RuCu$_2$Al$_6$ (space group I4/mmm), -1.5% (001) biaxial strain; GGA-PBEsol; lattice constant a: 3.998 Å; lattice constant c: 17.84 Å; density: 4.543 g/cm³; mean distance to the nearest neighbour: 2.483 Å; shortest distance from Ru to its first shell of neighbours: 2.497 Å; longest distance from Ru to its first shell of neighbours: 2.497 Å
Ti$_2$RuNiSi$_2$ (space group P2$_1$/m); GGA-PBE; lattice constant a: 6.164 Å; lattice constant b: 3.792 Å; lattice constant c: 7.151 Å; density: 6.192 g/cm³; mean distance to the nearest neighbour: 2.442 Å; β of the conventional cell: 90.57 °
NbMoN2 (space group P-6m2), at 5 GPa; GGA-PBEsol; lattice constant a: 2.877 Å; lattice constant c: 5.651 Å; density: 8.889 g/cm³; mean distance to the nearest neighbour: 2.172 Å; shortest distance from Nb to its first shell of neighbours: 2.199 Å; longest distance from Nb to its first shell of neighbours: 2.199 Å
YbScSi$_2$ (space group Amm2), +0.75% (100) biaxial strain; GGA-PBE; lattice constant a: 3.734 Å; lattice constant b: 4.245 Å; lattice constant c: 10.46 Å; density: 5.489 g/cm³; mean distance to the nearest neighbour: 2.662 Å; shortest distance from Si to its first shell of neighbours: 2.427 Å
RuIrO$_4$ (space group P2$_1$/c); r²SCAN; lattice constant a: 4.873 Å; lattice constant b: 4.873 Å; lattice constant c: 4.871 Å; density: 10.26 g/cm³; mean distance to the nearest neighbour: 1.983 Å; β of the conventional cell: 90.04 °
Er$_3$NiAl$_6$ (space group Cmcm); GGA-PBE; lattice constant a: 4.434 Å; lattice constant b: 14.85 Å; lattice constant c: 12.15 Å
Hf$_2$Se$_3$S, ultrathin sheet, uniaxial strain of +1.6% parallel to the shortest primitive vector; GGA-PBEsol; lattice constant a: 3.744 Å; lattice constant b: 6.346 Å; mean distance to the nearest neighbour: 2.592 Å; height between the outermost atoms: 3.168 Å; shortest distance from Se to its first shell of neighbours: 2.652 Å; longest distance from Se to its first shell of neighbours: 2.679 Å
Ta$_3$NbO$_{10}$ (space group P4mm); GGA-PBE; lattice constant a: 5.286 Å; lattice constant c: 9.632 Å; density: 4.910 g/cm³; mean distance to the nearest neighbour: 1.919 Å
RuCoSi$_4$ (space group R-3m), at 8 GPa; GGA-PBEsol; lattice constant a: 3.726 Å; lattice constant c: 39.14 Å; density: 5.765 g/cm³; mean distance to the nearest neighbour: 2.300 Å; shortest distance from Ru to its first shell of neighbours: 2.389 Å; longest distance from Ru to its first shell of neighbours: 2.483 Å
hafnium titanate (space group Pc), -2.4% (001) biaxial strain; GGA-PBEsol; lattice constant a: 4.814 Å; lattice constant b: 4.827 Å; lattice constant c: 5.423 Å; density: 7.687 g/cm³; mean distance to the nearest neighbour: 1.891 Å; shortest distance from Hf to its first shell of neighbours: 2.017 Å; vs lab value: unstrained HfTiO4 (Pbcn): density = 7.21 g/cm³
MnP-type FeAs (space group Pnma); GGA-PBEsol; lattice constant a: 5.383 Å; lattice constant b: 3.219 Å; lattice constant c: 5.961 Å; density: 8.410 g/cm³; mean distance to the nearest neighbour: 2.304 Å; vs lab value: a = 5.44, b = 3.371, c = 6.026 Å (diffraction, on the paper's own axes), density = 7.83 g/cm³ (298 K)
Ga$_4$P$_3$As (space group Amm2); GGA-PBE; lattice constant a: 3.937 Å; lattice constant b: 7.871 Å; lattice constant c: 11.12 Å; density: 4.306 g/cm³; mean distance to the nearest neighbour: 2.395 Å; shortest distance from As to its first shell of neighbours: 2.443 Å
NaH$_2$OCl (space group Cmcm), at 1.5 GPa; GGA-PBEsol; lattice constant a: 7.815 Å; lattice constant b: 8.136 Å; lattice constant c: 8.154 Å; density: 1.959 g/cm³; mean distance to the nearest neighbour: 1.475 Å; shortest distance from O to its first shell of neighbours: 0.995 Å
Ti (space group P6/mmm), -1.6% biaxial strain in the (11-20) plane; DFT-LDA; lattice constant a: 4.414 Å; lattice constant c: 2.726 Å; density: 5.109 g/cm³; mean distance to the nearest neighbour: 2.583 Å; shortest distance from Ti to its first shell of neighbours: 2.511 Å; longest distance from Ti to its first shell of neighbours: 2.920 Å; vs lab value: unstrained Ti (P63/mmc): density = 4.5 g/cm³ (wire); unstrained Ti (ω, hP2, P6/mmm): a = 4.625, c = 2.813 Å (metastable, decompressed)
Sr2ZrCN4 (space group C2/m); GGA-PBE; lattice constant a: 11.54 Å; lattice constant b: 3.028 Å; lattice constant c: 6.438 Å; density: 4.975 g/cm³; mean distance to the nearest neighbour: 2.134 Å; β of the conventional cell: 97.14 °
NbWRu2O8 (space group P2/m, monoclinic); GGA-PBE; lattice constant a: 4.827 Å; lattice constant b: 2.913 Å; lattice constant c: 9.639 Å; density: 7.435 g/cm³; mean distance to the nearest neighbour: 1.991 Å; β of the conventional cell: 90.28 °